First-principles data

Within PBE+D3(BJ), a 2D sheet of 2H-SSeW (N = 3 layers) (remark: doubtful) is found to have an electron affinity χ of 3.3 eV.
Within HSE06@PBE, the (110) facet of zinc-blende Si0.5Ge0.5 (7.9 Å slab, dangling bonds saturated with H) is found to have an electron affinity χ of 3.1 eV.
The (010) facet of monoclinic sodium hydroxide (space group P2_1/m, No. 11) (8.4-Å-thick slab) was studied in PBEsol, where its electron affinity χ equals 1.5 eV.
Within LDA, a 2D sheet of orthorhombic ordered W0.5Mo0.5S2 (space group Pmmn, No. 59) (1L) is found to have an electron affinity χ of 4.0 eV.
Within LDA, the (100) facet of orthorhombic ordered Ge0.5Si0.5O2 (space group Cmmm, No. 65) (12.3-Å-thick slab) is found to have an electron affinity χ of 5.8 eV.
Within r2SCAN, the (110) facet of sphalerite zinc selenide (8.0-Å-thick slab) is found to have an electron affinity χ of 3.6 eV. In experiments on it, the electron affinity is 4.12 eV ((110) face, photoemission ionisation energy minus band gap).
A sheet of rhombohedral GeSe (space group R3m) (1 layer) was studied in PBE (remark: doubtful), where its electron affinity χ equals 3.3 eV. In experiments on GeSe (Pnma), the electron affinity is 4.27 eV (ionisation energy less the band gap).
The (11-20) facet of rhombohedral germanium telluride (4.2-Å-thick slab) was studied in PBE0@PBE, where its electron affinity χ equals 3.5 eV. As measured, GeTe (R3m) has an electron affinity of 4.2 eV (2e+20 carriers per cm³, from Al-Al2O3-GeTe junction, tunnelling).
A 2D sheet of paralaurionite (ClHOPb) (1L) was studied in rev-vdW-DF2, where its electron affinity χ equals 2.7 eV.
Within PBE0@PBE, the (010) facet of orthorhombic Ge2N2O (space group Cmc2_1, No. 36) (5.8-Å-thick slab) is found to have an electron affinity χ of 4.0 eV.
Within LDA, the (11-20) facet of rhombohedral ordered In0.25Ga0.75Sb (space group R3m, No. 160) (4.5-Å-thick slab) is found to have an electron affinity χ of 3.9 eV.
Within rVV10, a neutral Ge vacancy in a sheet of GeSb2Se2Te2 (28-atom cell) (remark: doubtful) is found to have an electron affinity χ of 5.2 eV.